DFT results

| Formula | Space group | Theory | Calculated E_gap [eV] | observed |
|---|---|---|---|---|
| K2MoF5 | C2/c | HSE06 | 3.99 | - |
| tetragonal Ba2GdO6Ta | - | HSE06 | 5.02 | - |
| K6S4Zn | No. 186 | r2SCAN+rVV10 | 2.29 | - |
| AgGaSe3Zn | No. 122 | r2SCAN+rVV10 | 0.98 | - |
| As2CuGa3Te2 | No. 115 | HSE06 | 0.84 | - |
| Ga2O4Sr | No. 62 | HSE06 | 4.68 | Ga2O4Sr (phase not stated): optical gap = 4.7 eV (optical absorption) |
| Ba2O6SrU | No. 148 | r2SCAN | 2.53 | - |
| As4Ba4Ge | No. 218 | HSE06 | 1.47 | - |
| NSiZr3 | No. 63 | r2SCAN+rVV10 | 0.00 | - |
| Na2O3Re | No. 12 | r2SCAN | 1.91 | - |
| CI3Th2 | No. 12 | r2SCAN+D4 | 0.00 | - |
| S4SiSr2 | No. 11 | HSE06 | 3.95 | optical gap = 4.35 eV (roughly, the onset of absorption, at an unstated temperature, by diffuse reflectance, on a powder) |